DFT results

According to r2SCAN meta-GGA, a (10-10) slab of YNb<sub>2</sub>B<sub>6</sub> [P6/mmm] (14.1 Å thick) has a work function of 5.05 eV.
According to r2SCAN+SOC, a (100) slab of Mo<sub>2</sub>Sb<sub>3</sub> [C2/m] (5.9 Å thick) has a work function of 5.01 eV.
According to HSE06 hybrid DFT, the (010) surface of V2CuGa [P21/m] (6.2 Å film) has a work function of 3.87 eV.
At the rMGGAC level, a (001) slab of VMo<sub>4</sub> [C2/m] (5.3 Å thick) shows a work function of 3.71 eV.
According to BEEF-vdW, a (10-11) slab of Au<sub>5</sub>In<sub>2</sub>Sb<sub>2</sub> [P-3m1] (13.7 Å thick) has a work function of 4.68 eV.
At the DFT-LDA level, a neutral Ga vacancy in a sheet of InGaTe2 (36-atom cell) (remark: doubtful) shows a work function of 5.26 eV.
At the LDA+SOC level, a (110) film of Ti<sub>2</sub>MoAl (slab thickness of about 14 Å) shows a work function of 4.75 eV.
According to r2SCAN+SOC, a (110) slab of PdCuZnAl [F-43m] (8.4 Å thick) (remark: doubtful: the k-mesh, or the interpolation on it, may be too coarse) has a work function of 4.77 eV.
According to HSE06 hybrid DFT, a (001) slab of Ba<sub>3</sub>Ga<sub>2</sub>Si<sub>4</sub> [C2/m] (8.8 Å thick) (remark: doubtful) has a work function of 3.50 eV.
At the r2SCAN+SOC level, a sheet of Ge<sub>2</sub>Si<sub>3</sub>C<sub>5</sub> (remark: doubtful) shows a work function of 4.63 eV.
At the HISS level, a (100) slab of HfTi<sub>2</sub>Ga<sub>2</sub> [P4/mbm] (14.4 Å thick) shows a work function of 4.11 eV.
According to r2SCAN+rVV10, a (11-20) slab of NiCu<sub>4</sub>Al<sub>2</sub> [R3m] (4.0 Å thick) has a work function of 4.58 eV.
At the r2SCAN meta-GGA level, the (11-20) surface of MnNiSn [P63/mmc] (8.6 Å film) shows a work function of 4.60 eV.
According to BLYP, a (11-20) slab of Mg<sub>4</sub>Au<sub>3</sub>Cu [R-3m] (11.4 Å thick) has a work function of 3.28 eV.
According to r2SCAN meta-GGA, a (0001) slab of MnNi<sub>3</sub> [P6<sub>3</sub>/mmc] (4.0 Å thick) has a work function of 4.57 eV.
According to r2SCAN meta-GGA, a (111) slab of Cr<sub>2</sub>Pt<sub>6</sub>B [Fm-3m] (13.8 Å thick) has a work function of 5.50 eV.
According to HSE06 hybrid DFT, the (10-11) surface of Pt2CuIn4 [R-3m] (3.7 Å film) has a work function of 3.93 eV.
Measurements on TaSe2 (P63/mmc) find a work function of 5.5 eV (film, 4 layers, in-situ ultraviolet photoemission). According to HSE06+D3(BJ), a sheet of TaSe2 [P-6m2] (4 layers) (remark: doubtful: the cells may differ in a second way, such as a distortion that only some of them made, so their differences needn't come from the stated change) has a work function of 5.61 eV.
At the DFT (PBEsol) level, the Ge<sub>In</sub> defect in a sheet of InSiTe<sub>3</sub> (substitution level 1/6) shows a work function of 5.01 eV.
According to DFT (PBEsol), a (001) slab of Mn<sub>4</sub>CuS<sub>8</sub> [F-43m] (13.8 Å thick) (remark: not the ground state; doubtful) has a work function of 5.32 eV.
According to DFT (PBEsol), a (110) slab of PdAu<sub>2</sub>Sn<sub>4</sub> [C2/m] (7.8 Å thick) has a work function of 4.35 eV.
According to r2SCAN meta-GGA, a (010) slab of YSc<sub>2</sub>CuAl<sub>3</sub>Ge<sub>2</sub> [Amm2] (11.8 Å thick) has a work function of 3.45 eV.
According to HSE06 hybrid DFT, the (110) surface of MgIr4 [I4/m] (8.6 Å film) has a work function of 5.16 eV.
At the AM05 level, a (110) slab of Mg<sub>3</sub>Y<sub>4</sub>Ru<sub>2</sub> [P2/m] (10.2 Å thick) shows a work function of 2.53 eV.